## MnIrSn (space group F-43m)
DFT-r2SCAN results
heat of formation: -0.33 eV atom⁻¹

## CdSiSb₂ (space group I4̄2d)
r2SCAN+rVV10 results
heat of formation: 0.04 eV atom⁻¹

## GeSiTe₃ (space group C2)
DFT-HSE06 results
heat of formation: -0.09 eV atom⁻¹

## Ni-Zn-Al compound NiZnAl₄ (space group P4/mcc)
DFT-r2SCAN results
heat of formation: -0.23 eV atom⁻¹

## MoTeO₂F₆ (space group Cm)
r2SCAN+rVV10 results
heat of formation: -2.33 eV atom⁻¹

## LiB₃O₂N₂ (space group P2₁/m)
DFT-HSE06 results
heat of formation: -1.79 eV atom⁻¹

## MoO₂Cl₂ (molybdenum dichloride dioxide) (space group R32)
DFT-r2SCAN results
heat of formation: -1.62 eV atom⁻¹
experiment: MoO2Cl2 (phase not stated): formation enthalpy = -169.8 kcal/mol

## BaLa₂O₂F₄ (space group I4/mmm)
DFT-r2SCAN results
heat of formation: -4.15 eV atom⁻¹

## GeSiB₂₃As₂₃ (space group Cm)
r2SCAN+rVV10 results
heat of formation: -0.09 eV atom⁻¹

## titanium tantalum niobium carbide (TiTa₁₀Nb₃C₇) (space group P3)
DFT-r2SCAN results
heat of formation: -0.68 eV atom⁻¹

## B1 barium oxide
DFT-HSE06 results
heat of formation: -2.56 eV atom⁻¹
experiment: formation enthalpy = -548 kJ/mol (quoted experimental value)

## copper oxide (Cu₇O₈) (space group Immm)
DFT-r2SCAN results
heat of formation: -0.66 eV atom⁻¹

## AuBr (space group P42/ncm)
HSEsol results
heat of formation: -0.14 eV atom⁻¹
experiment: formation enthalpy = -14 kJ/mol (powder, 298.15 K, evaluated thermochemical table)

## Be₃I₄Br₂ (space group I4̄2d)
HSE06+D3 results
heat of formation: -0.77 eV atom⁻¹

## calcium magnesium gallium phosphide (CaMg₂Ga₂P₄) (space group R3̄m)
DFT-r2SCAN results
heat of formation: -0.68 eV atom⁻¹

## Tl2LaBr5 (space group Pnma)
r2SCAN+rVV10 results
heat of formation: -1.66 eV atom⁻¹

## titanium niobium oxide (Ti₂Nb₂O₉) (space group Cmcm)
DFT-r2SCAN results
heat of formation: -3.05 eV atom⁻¹

## rubidium copper selenide (RbCuSe₄) (space group P2₁2₁2₁)
r2SCAN+rVV10 results
heat of formation: -0.49 eV atom⁻¹

## Ag2InGaTe2Se2 (space group C2)
DFT-r2SCAN results
heat of formation: -0.43 eV atom⁻¹

## Ti₂CSe (space group P6₃/mmc)
DFT-r2SCAN results
heat of formation: -1.22 eV atom⁻¹

## Hf-Ta-Re compound Hf₂TaRe₃ (space group P4₃32)
DFT-r2SCAN results
heat of formation: -0.43 eV atom⁻¹

## Ti3Sb (space group Pm-3n)
DFT-PBEsol results
heat of formation: -0.43 eV atom⁻¹

## MgHf₄TiCo₅Sb₅Te (space group P3m1)
DFT-r2SCAN results
heat of formation: -0.64 eV atom⁻¹

## GeSb₄Se₄ (space group P3̄m1)
rev-vdW-DF2 results
heat of formation: -0.19 eV atom⁻¹